DFT results

formula; space group; case; expt.; theory; remark; result
Li4CuBr5; R3m; Te substituting for Br (site 3 of 5), 1 in 15; -; HSE06; -; "calculated maximum bandgap in the neighbourhood of the Fermi energy 3.161 eV; calculated electronic gap between occupied and empty levels 0.000 eV"
RbO4Br; Pnma; -; -; DD-RSH-CAM; -; "calculated maximum bandgap in the neighbourhood of the Fermi energy 9.835 eV; calculated electronic gap between occupied and empty levels 9.835 eV"
cubic perovskite KO3Ta; -; point defect Na_K, 1-in-8 replacement; undoped KO3Ta (perovskite, Pm-3m): band gap 3.5 eV; TASK; -; "calculated maximum bandgap in the neighbourhood of the Fermi energy 3.199 eV; calculated electronic gap between occupied and empty levels 3.199 eV"
ordered Ga0.8Al0.2As0.4Sb0.6; No. 8; point defect Sn_Sb (site 3 of 3), 1-in-9 replacement; -; HSE06; -; "calculated maximum bandgap in the neighbourhood of the Fermi energy 0.587 eV; calculated electronic gap between occupied and empty levels 0.000 eV"
Co2TiO4; Imma; neutral Ti-on-Co antisite (4-fold site), 28-atom cell; -; HSE06; not the ground state; "calculated maximum bandgap in the neighbourhood of the Fermi energy 1.058 eV; net magnetic moment of the simulation cell (spin only) 19 μB; largest on-site spin moment 2.670 μB"
Al5As3GaSb3; No. 8; -; -; mBJ; -; "calculated maximum bandgap in the neighbourhood of the Fermi energy 1.268 eV; calculated electronic gap between occupied and empty levels 1.268 eV"
Al4CO4; No. 36; point defect Ti_Al (site 2 of 3), 1-in-24 replacement; -; SOGGA; -; "calculated maximum bandgap in the neighbourhood of the Fermi energy 3.405 eV; calculated electronic gap between occupied and empty levels 0.000 eV"
BaNiO2; No. 63; -; -; SOGGA; -; "calculated maximum bandgap in the neighbourhood of the Fermi energy 0.303 eV; calculated electronic gap between occupied and empty levels 0.303 eV"
O7Sc2V2; No. 12; point defect S_O (2-fold site), x_S = 7.14%; -; OFR2; -; "calculated maximum bandgap in the neighbourhood of the Fermi energy 1.291 eV; calculated electronic gap between occupied and empty levels 0.496 eV"
O5VY2; No. 15; point defect Ca_V, 1-in-4 replacement; -; HSE06; doubtful; calculated maximum bandgap in the neighbourhood of the Fermi energy 2.292 eV
chalcopyrite As2MgSi; -; -; band gap 1.83 eV; HLE16; -; "calculated maximum bandgap in the neighbourhood of the Fermi energy 1.815 eV; calculated electronic gap between occupied and empty levels 1.815 eV"
Ag2Cr2S6Sb; No. 12; vanadium atom occupying a chromium lattice site, 1-in-6 replacement; -; r²SCAN+rVV10; -; "calculated maximum bandgap in the neighbourhood of the Fermi energy 0.246 eV; calculated electronic gap between occupied and empty levels 0.075 eV"
6H-ZnS; P63mc; Ge substituting for Zn (site 2 of 3), 1 in 18; undoped ZnS (6H, P63mc): band gap 3.84 eV; HSE06; -; "calculated maximum bandgap in the neighbourhood of the Fermi energy 2.059 eV; calculated electronic gap between occupied and empty levels 2.059 eV"
ordered W0.25Mo0.75Se1.75Te0.25; No. 6; -; -; rVV10; -; "calculated maximum bandgap in the neighbourhood of the Fermi energy 0.735 eV; calculated electronic gap between occupied and empty levels 0.735 eV"
scheelite-type LuO4V; No. 88; -; LuO4V (I41/amd): band gap 3.87 eV (luminescence excitation spectra); HSEsol; -; "calculated maximum bandgap in the neighbourhood of the Fermi energy 4.109 eV; calculated electronic gap between occupied and empty levels 4.109 eV"
GeO8Ti2Zr; No. 35; -; -; LDA; -; "calculated maximum bandgap in the neighbourhood of the Fermi energy 1.444 eV; calculated electronic gap between occupied and empty levels 1.444 eV"